compound & space group & theory & calculated maximum gap around the Fermi energy [eV] & calculated electronic gap between occupied and empty levels [eV] & measured \\
\hline
alpha-SnS & Pnma & PBE0-1/3 & 2.350 & 2.350 & band gap 1.07 eV (orthorhombic, ceramic) \\